Simulation summary

DFT (LDA) run on Cs₂VF₄ in I4/mmm finished: theoretical band gap = 1.25 eV
HISS run on AgTi₄ in I4/mmm finished: theoretical band gap = 0.00 eV
LAK run on WMoSi₂ in P4mm finished: theoretical band gap = 0.00 eV
HSE06+D3(BJ) run on Hf₂SnSSe₅ in P3m1, +1.6% uniaxial strain along [11-20] finished: theoretical band gap = 1.00 eV
evGW0@r²SCAN run on Ba₃Y₄O₉ in R3̄, on the lattice of Ba3In4O9 finished: theoretical band gap = 5.41 eV [experiment: unstrained Ba3Y4O9 (R3): band gap = 5.59 eV (powder, diffuse reflectance)]
DFT-r2SCAN run on In₄AlP₄As in Imm2, on the lattice of In4AlP4Sb finished: theoretical band gap = 0.92 eV
WC run on MgCdSTe in P3m1, +1% uniaxial strain along [0001] finished: theoretical band gap = 0.51 eV
DFT-HSE06 run on hexagonal LiO in P63/mmc, -0.8% biaxial strain in the (10-10) plane finished: theoretical band gap = 4.27 eV [experiment: unstrained LiO (P63/mmc): optical gap = 3.0 eV (powder, 295 K, UV/Vis diffuse reflectance)]
DFT-HSE06 run on 2H graphite (C), +2% uniaxial strain along [1-100] finished: theoretical band gap = 0.00 eV [experiment: unstrained C (graphite, P63/mmc): band gap = 0.0 eV (0 K)]
DD-RSH-CAM run on Be₂Mg₂Se₃Te in R3m, +2% uniaxial strain along [1-100] finished: theoretical band gap = 2.58 eV
HSE06+D3 run on AuPS2 in Pm, -1% biaxial strain in the (100) plane finished: theoretical band gap = 1.44 eV
vdW-DF-cx run on B2 RuAl in Pm3̄m, +1% biaxial strain in the (110) plane, other dimensions held finished: theoretical band gap = 0.00 eV [experiment: unstrained RuAl (Pm-3m): band gap = 0 eV (metallic, no gap)]
DFT (LDA) run on Li₂GeF₆ in P3̄1m, on the lattice of Li2PbF6 finished: theoretical band gap = 5.38 eV
SCAN run on Ba₂MgS₃ in P3̄m1, on the lattice of Sr2MgS3 finished: theoretical band gap = 1.94 eV
PBEsol+D3(BJ) run on P in R3̄m, at 2 GPa finished: theoretical band gap = 0.00 eV [experiment: P (black phosphorus) at ambient pressure: band gap = 0.3 eV (multilayer)]
r²SCAN+D3(BJ) run on GaSbOS₂ in P4/nmm finished: theoretical band gap = 0.00 eV